monoclinic HfTi$_5$C$_2$N$_2$ (C2) / GGA-PBEsol / mean atomic volume 11.8 Å³ per atom
HfZrN2 (P-6m2) / r²SCAN / mean atomic volume 11.8 Å³ per atom
hexagonal GaBNP (P$\bar{6}$m2), +0.5% biaxial strain parallel to (0001) / LDA / mean atomic volume 15.2 Å³ per atom
alpha-quartz SiO2 (P3221), +1% uniaxial strain along [11-20] / GGA-PBEsol / mean atomic volume 13.0 Å³ per atom; vs experiment: unstrained SiO2 (P3221): volume = 12.56 Å³/atom (diffraction)